DFT results

According to r²SCAN, Mn4Fe3Rh2 in P-3m1 has a largest atomic magnetic moment of 3.66 μB, a saturation magnetisation μ_0M_s of 0.28 T, an abs((N_↑ − N_↓)/(N_↑ + N_↓)) at EF of 18 % and a FM stabilisation energy against the most favourable competing order of -159 meV per magnetic atom.
At the r²SCAN+U level, Ag3V2F14 in P-1 (remark: the magnetic order is undecided) shows a largest atomic magnetic moment of 0.41 μB, a saturation magnetisation μ_0M_s of 0.04 T and a FM stabilisation energy against the most favourable competing order of 0.0 meV per magnetic atom.
According to GGA-PBE, KMoF4 in P4/mbm has a largest atomic magnetic moment of 1.62 μB, a saturation magnetisation μ_0M_s of 0.00 T and a FM stabilisation energy against the most favourable competing order of -48 meV per magnetic atom.
At the r²SCAN+U level, Cs2LiMnO4 in Cmc21 (remark: the magnetic order is undecided) shows a largest atomic magnetic moment of 1.54 μB, a saturation magnetisation μ_0M_s of 0.00 T and a FM stabilisation energy against the most favourable competing order of 0.0 meV per magnetic atom.
At the r²SCAN level, CePt2Al2 in P4/nmm shows a largest atomic magnetic moment of 0.92 μB, a saturation magnetisation μ_0M_s of 0.00 T, an abs((N_↑ − N_↓)/(N_↑ + N_↓)) at EF of 0.0 % and a FM stabilisation energy against the most favourable competing order of -4 meV per magnetic atom.
According to r²SCAN, MoFe3B2 in Fmm2 has a largest atomic magnetic moment of 2.52 μB, a saturation magnetisation μ_0M_s of 0.00 T, an abs((N_↑ − N_↓)/(N_↑ + N_↓)) at EF of 0.0 % and a FM stabilisation energy against the most favourable competing order of -5 meV per magnetic atom.
At the r²SCAN+rVV10 level, K2LiFe3P4 in Ibam shows a largest atomic magnetic moment of 2.92 μB and a saturation magnetisation μ_0M_s of 0.00 T.
According to r²SCAN, CrCl3 in R-3c has a largest atomic magnetic moment of 2.73 μB, a saturation magnetisation μ_0M_s of 0.42 T and a FM stabilisation energy against the most favourable competing order of 5 meV per magnetic atom. As measured, CrCl3 (BiI3 type, R-3) has a saturation magnetisation of 0.39 T. As measured, CrCl3 (hexagonal) has an ordered moment of 2.7 μB (for Cr, neutron diffraction).
At the r²SCAN+rVV10 level, CdNi(CN)2 in Cm (remark: the magnetic order is undecided) shows a largest atomic magnetic moment of 0.35 μB, a saturation magnetisation μ_0M_s of 0.04 T, an abs((N_↑ − N_↓)/(N_↑ + N_↓)) at EF of 12 % and a FM stabilisation energy against the most favourable competing order of 2 meV per magnetic atom.
At the r²SCAN+U level, CrCl in Cmcm shows a largest atomic magnetic moment of 3.96 μB, a saturation magnetisation μ_0M_s of 0.00 T and a FM stabilisation energy against the most favourable competing order of -84.9 meV per magnetic atom.
According to r²SCAN, Tl2MnSe4 in I-42d has a largest atomic magnetic moment of 4.21 μB, a saturation magnetisation μ_0M_s of 0.00 T and a FM stabilisation energy against the most favourable competing order of -35 meV per magnetic atom.
According to r²SCAN, KCuZnF6 in R-3 has a largest atomic magnetic moment of 1.20 μB, a saturation magnetisation μ_0M_s of 0.00 T and a FM stabilisation energy against the most favourable competing order of -41 meV per magnetic atom.
At the GGA-PBE level, B2 FeRh in Pm-3m shows a largest atomic magnetic moment of 3.14 μB, a saturation magnetisation μ_0M_s of 0.00 T, an abs((N_↑ − N_↓)/(N_↑ + N_↓)) at EF of 0.0 % and a FM stabilisation energy against the most favourable competing order of -65 meV per magnetic atom. In the lab, it shows an ordered moment of 3.3 μB (for Fe, neutron diffraction) and a saturation moment per atom of 1.85 μB (CsCl-type, polycrystal, 52.0 at.% Rh; high-temperature ferromagnetic phase, extrapolated to 0 K, magnetization).
At the r²SCAN level, Cu2ZnTcO6 in P-1 shows a largest atomic magnetic moment of 0.66 μB, a saturation magnetisation μ_0M_s of 0.00 T and a FM stabilisation energy against the most favourable competing order of -5 meV per magnetic atom.
According to GGA-PBE, Fe2F5 in C2/c has a largest atomic magnetic moment of 3.55 μB, a saturation magnetisation μ_0M_s of 0.00 T and a FM stabilisation energy against the most favourable competing order of -105 meV per magnetic atom.
At the r²SCAN level, UCoIrAlSi in P4/nmm shows a largest atomic magnetic moment of 2.08 μB, a saturation magnetisation μ_0M_s of 0.00 T, an abs((N_↑ − N_↓)/(N_↑ + N_↓)) at EF of 0.0 % and a FM stabilisation energy against the most favourable competing order of -38.1 meV per magnetic atom.
At the r²SCAN+U+rVV10 level, MnScTiO4 in C2/m shows a largest atomic magnetic moment of 4.05 μB, a saturation magnetisation μ_0M_s of 0.00 T and a FM stabilisation energy against the most favourable competing order of -18.6 meV per magnetic atom.
At the r²SCAN+U level, CeGdSc2O6 in P21/m (remark: the magnetic order is undecided) shows a largest atomic magnetic moment of 6.85 μB, a saturation magnetisation μ_0M_s of 0.00 T and a FM stabilisation energy against the most favourable competing order of -1 meV per magnetic atom.
According to r²SCAN, YUO4 in I41/amd has a largest atomic magnetic moment of 0.95 μB, a saturation magnetisation μ_0M_s of 0.15 T and a FM stabilisation energy against the most favourable competing order of 4 meV per magnetic atom.
At the r²SCAN+U+rVV10 level, Sr2FeO3I in I4mm shows a largest atomic magnetic moment of 3.68 μB, a saturation magnetisation μ_0M_s of 0.00 T and a FM stabilisation energy against the most favourable competing order of -174 meV per magnetic atom.
At the r²SCAN level, MnRhGe in Pnma shows a largest atomic magnetic moment of 3.89 μB, a saturation magnetisation μ_0M_s of 1.02 T, an abs((N_↑ − N_↓)/(N_↑ + N_↓)) at EF of 3 % and a FM stabilisation energy against the most favourable competing order of 26 meV per magnetic atom.
At the r²SCAN+U level, Ba3Mn2O5 in C2/m shows a largest atomic magnetic moment of 4.04 μB, a saturation magnetisation μ_0M_s of 0.00 T and a FM stabilisation energy against the most favourable competing order of -10 meV per magnetic atom.
At the r²SCAN+U level, CsVOF3 in Pbam (remark: the magnetic order is undecided) shows a largest atomic magnetic moment of 0.73 μB and a saturation magnetisation μ_0M_s of 0.11 T.
According to HSE, CaMgMnBi2 in P-3m1 has a largest atomic magnetic moment of 4.54 μB, a saturation magnetisation μ_0M_s of 0.00 T and a FM stabilisation energy against the most favourable competing order of -128 meV per magnetic atom.
At the r²SCAN+rVV10 level, TlCuFe2S4 in P4122 shows a largest atomic magnetic moment of 3.32 μB, a saturation magnetisation μ_0M_s of 0.00 T and a FM stabilisation energy against the most favourable competing order of -465 meV per magnetic atom.
According to r²SCAN+U, Mn2TiO5 in Cc has a largest atomic magnetic moment of 3.40 μB, a saturation magnetisation μ_0M_s of 1.11 T and a FM stabilisation energy against the most favourable competing order of 6 meV per magnetic atom.
According to GGA-PBE, Cs2MnVBr6 in Fm-3m has a largest atomic magnetic moment of 4.38 μB, a saturation magnetisation μ_0M_s of 0.00 T and a FM stabilisation energy against the most favourable competing order of -1 meV per magnetic atom.
According to r²SCAN+rVV10, V2O2F in C2/m has a largest atomic magnetic moment of 1.69 μB, a saturation magnetisation μ_0M_s of 0.00 T, an abs((N_↑ − N_↓)/(N_↑ + N_↓)) at EF of 0.0 % and a FM stabilisation energy against the most favourable competing order of -136.4 meV per magnetic atom.
According to r²SCAN, Mo2MnCo2Ga in R-3m has a largest atomic magnetic moment of 2.72 μB, a saturation magnetisation μ_0M_s of 0.72 T, an abs((N_↑ − N_↓)/(N_↑ + N_↓)) at EF of 42 % and a FM stabilisation energy against the most favourable competing order of -18 meV per magnetic atom.
According to r²SCAN, dhcp FeH in P63/mmc has a largest atomic magnetic moment of 2.53 μB, a saturation magnetisation μ_0M_s of 2.20 T, an abs((N_↑ − N_↓)/(N_↑ + N_↓)) at EF of 66 % and a FM stabilisation energy against the most favourable competing order of 37 meV per magnetic atom. Experimentally, FeH (ε' (double hcp), P63/mmc) has a saturation moment per atom of 1.1 μB (0 K, approximate, x about 1).
According to r²SCAN, K2AgCuF6 in P4/mbm has a largest atomic magnetic moment of 0.72 μB, a saturation magnetisation μ_0M_s of 0.00 T, an abs((N_↑ − N_↓)/(N_↑ + N_↓)) at EF of 0.0 % and a FM stabilisation energy against the most favourable competing order of -18 meV per magnetic atom.
According to r²SCAN+U, CsCuVF6 in C2/c has a largest atomic magnetic moment of 1.49 μB, a saturation magnetisation μ_0M_s of 0.00 T and a FM stabilisation energy against the most favourable competing order of -28 meV per magnetic atom.